{"formula": "orthorhombic TlB2N2", "sg": "Pmc21", "xc": "r²SCAN+rVV10", "ρ_calc [g/cm^3]": 5.66, "energy above the convex hull of competing phases [meV/atom]": 115, "cohesive energy per atom [eV atom⁻¹]": 5.92, "DOS at E_F [per eV per atom]": 0.17}
{"formula": "Sc2ZrS4", "sg": "P4/mmm", "xc": "r2SCAN", "total magnetic moment per atom [μB per atom]": 0.00}
{"formula": "Zr2Ga", "sg": "I4/mcm", "lab value": "superconducting temperature = 0.38 K (C16)", "xc": "isotropic Eliashberg theory in PBEsol", "isotropic Eliashberg T_c [K]": 1.6}
{"formula": "B2 AlPt", "xc": "r2SCAN", "photon-energy span of the hyperbolic band [eV]": 0.00, "chroma √(a*² + b*²)": 18, "lightness L*": 72, "red–green coordinate a*": 10, "b* component in CIE L*a*b* color space": -14, "minimum plasma frequency over polarization directions [eV]": 8.22}
{"formula": "orthorhombic TeO2", "sg": "Pnma", "lab value": "TeO2 (alpha, tetragonal paratellurite, P41212): electronic permittivity = 5.38 (single crystal, along c, 300 K, FT-IR reflectance)", "xc": "r2SCAN", "high-frequency dielectric constant ε_∞": 4.96, "frequency of the lowest Γ-point optical mode [cm^-1]": -6, "ω_max(Γ) with LO–TO splitting [cm^-1]": 818}
{"formula": "monoclinic NbCsB2O6", "sg": "Cm", "xc": "r2SCAN", "static relative permittivity": 9.9}
{"formula": "monoclinic AgY2LiS4", "sg": "P2/m", "xc": "HSE06", "computed direct band gap [eV]": 3.09}
{"formula": "cubic Be2AuCu", "sg": "Fm-3m", "xc": "isotropic Eliashberg theory in PBEsol", "isotropic Eliashberg T_c [K]": 0.9}
{"formula": "rhombohedral Ta2Pb4TeSe3", "sg": "R3m", "xc": "r²SCAN+rVV10", "computed E_g [eV]": 0.00}
{"formula": "cubic GaMg3N", "sg": "Pm-3m", "xc": "isotropic Eliashberg theory in r²SCAN", "T_c (iso. Eliashberg, r2SCAN) [K]": 0.0}
{"formula": "CsBa2H2I3", "sg": "P4mm", "xc": "r2SCAN", "computed direct band gap [eV]": 3.58}
{"formula": "tetragonal WKO2N", "sg": "P4mm", "xc": "r2SCAN", "high-frequency dielectric constant ε_∞": 4.37, "frequency of the lowest Γ-point optical mode [cm^-1]": 142, "ω_max(Γ) with LO–TO splitting [cm^-1]": 1086, "lowest IR-active phonon frequency [cm^-1]": 142, "static birefringence": 4.40}
{"formula": "Na4O(NO2)2", "sg": "Fmmm", "xc": "r²SCAN+rVV10", "computed E_g [eV]": 0.84}
{"formula": "cubic Cu3Pt", "sg": "Pm-3m", "xc": "r2SCAN", "V/N [Å³ per atom]": 12.5}
{"formula": "orthorhombic LuAgSe2", "sg": "P212121", "xc": "HSE06", "computed direct band gap [eV]": 2.08}
{"formula": "rhombohedral TlCs2AsO3", "sg": "R3m", "xc": "r2SCAN", "total magnetic moment per atom [μB per atom]": 0.00}